Calculations on the calcium iridium platinum oxide Ca₂IrPtO₆ (space group P3̄m1, trigonal) (at the lattice parameters of Ba₂IrPtO₆) with MS-PBEl yield a magnetic moment of 0.09 μB per atom. Calculations on the lead mercury sulfide PbHgS₂ (space group P3m1, trigonal) with SCAN yield a mean atomic volume of 26.5 Å³ per atom. Calculations on Ti₂Co₃Ni₂Al₃ intermetallic (space group P4mm, tetragonal) (under 4 GPa pressure) with DFT (PBEsol) (remark: doubtful: the run may have ended in a false, metastable or unconverged electronic or spin state) yield a magnetic moment of 0.00 μB per atom. With HSE03, we obtain for chalcopyrite AgAlSe2 (space group I-42d) (+0.5% uniaxial strain along [001]) an E_onset (α = 10 μm⁻¹) of 3.581 eV, an optical reflectivity at a wavelength of 589 nm of 20.58 %, an index of refraction n for 589 nm light of 2.660, an extinction coefficient κ (λ = 589 nm) of 0.012, an index of refraction n for 193 nm light of 2.373 and an extinction coefficient κ (λ = 193 nm) of 1.470. Measurements on unstrained AgAlSe2 (chalcopyrite, I-42d) find a refractive index of 2.47. Calculations on InS (space group I4/mmm) (at 1 GPa) with hybrid DFT (HSE06) yield a mean atomic volume of 21.9 Å³ per atom. In experiments on InS (Pnnm) at ambient pressure, the volume is 23.29 Å³/atom (diffraction). With PET-OMat-S (machine-learned potential), we obtain for TaAlN (space group P4/nmm) a mean atomic volume of 13.4 Å³ per atom. With WC, we obtain for Ga₄SbBi₃ (space group P4̄3m, cubic) an average DOS within approximately ±0.2 eV of the Fermi level of 0.080 states/eV per atom. Calculations on C₁₈H₂₄N₂O₄ (space group P1̄, triclinic) with r²SCAN+D3(BJ) (remark: doubtful) yield an electron effective mass of 3.26 m₀. Calculations on KAlSnPbO6 (space group R3) with MACE-MPA-0 (machine-learned potential) yield a G_VRH of 56.98 GPa, a Hill Young's modulus EH of 146.4 GPa, an elastic stiffness c11 of 214.3 GPa, an elastic stiffness c12 of 94.06 GPa, an elastic stiffness c13 of 58.06 GPa and an elastic stiffness c33 of 181.6 GPa. Calculations on Al₂Ga₂S₅Se (space group C2, monoclinic) with hybrid DFT (HSE06) yield a mean atomic volume of 18.1 Å³ per atom. With CHGNet 0.3.0 (machine-learned potential), we obtain for Ba₂MnP₂O₈ (space group C2/m, monoclinic) (under biaxial strain of +1.6% in the (001) plane, other dimensions fixed) an energy difference ΔE with respect to the unstrained lattice of 3.399 meV per atom and a mean in-plane stress σ∥ (positive = tensile) of 1.935 GPa. With DFT (r2SCAN), we obtain for the cadmium mercury magnesium selenide CdHg₃MgSe₅ (space group Imm2, orthorhombic) a mass per unit volume of 6.537 g/cm^3, a mean NN distance of 2.642 Å, a lattice constant a of 4.351 Å, a lattice constant b of 4.351 Å, a unit-cell parameter c of 30.42 Å and an average Mg-site bond length (4 nearest neighbors) of 2.578 Å. Calculations on CuTaF6 (space group P42/mcm) with DFT (PBEsol) yield a computed bandgap energy of 1.34 eV. Calculations on Np₂Rh₂Sn intermetallic (space group P4/mbm, tetragonal) with DFT (PBEsol) yield a mean atomic volume of 19.8 Å³ per atom. Calculations on the cesium potassium lead arsenide CsKPb₂As₂ (space group P3m1, trigonal) with DFT (PBEsol) (remark: doubtful) yield a static εr of 15.0. Calculations on Ti3Pb5 (space group Pmmm) with AM05 yield an average DOS within approximately ±0.2 eV of the Fermi level of 0.687 states/eV per atom. With DFT (r2SCAN), we obtain for the aluminum zinc nitride Al₂ZnN (space group Cmcm, orthorhombic) a mass per unit volume of 4.659 g/cm^3, a mean NN distance of 2.133 Å, a lattice constant a of 2.927 Å, a lattice constant b of 15.26 Å, a unit-cell parameter c of 4.256 Å and a mean first-shell distance ⟨R⟩ for the Al site of 2.132 Å. Calculations on the titanium antimonide Ti₂Sb (space group Pnma, orthorhombic) with MS0 yield a computed bandgap energy of 0.00 eV. With MACE-MPA-0 (machine-learned potential), we obtain for the cobalt ruthenium phosphide CoRuP₂ (space group P2₁/m, monoclinic) a bulk elastic modulus of 174 GPa. With DFT (r2SCAN), we obtain for Zr₃Sc₃Rh₄In₆ intermetallic (space group Amm2, orthorhombic) (under 4 GPa pressure) an average DOS within approximately ±0.4 eV of the Fermi level of 0.539 states/eV per atom. Calculations on NbP2 (space group C2/m) (-3% biaxial strain in the (010) plane) with DFT (r2SCAN) yield a lattice constant a of 8.605 Å, a lattice constant b of 3.364 Å, a unit-cell parameter c of 7.331 Å, a mass per unit volume of 5.544 g/cm^3, a mean NN distance of 2.404 Å and a shortest Nb–X distance (X in the first shell) of 2.524 Å. Experiment gives unstrained NbP2 (C2/m) a density of 5.392 g/cm³ (X-ray). With MACE-MPA-0 (machine-learned potential), we obtain for Fe₃Ni₄ intermetallic (space group R3, rhombohedral) a lowest Γ-point phonon frequency excluding acoustic modes (imaginary reported as negative) of 142.0 cm⁻¹. Calculations on Co₂AgSn₄ intermetallic (space group R3̄m, rhombohedral) with PET-OMat-S (machine-learned potential) yield a lowest Γ-point phonon frequency excluding acoustic modes (imaginary reported as negative) of 65.26 cm⁻¹. With PET-OMat-S+D3(BJ) (machine-learned potential), we obtain for C₆H₁₁NO₅ (space group P1, triclinic) a mean atomic volume of 8.1 Å³ per atom. In the lab, it shows a volume of 8.15 Å³/atom (150 K, diffraction).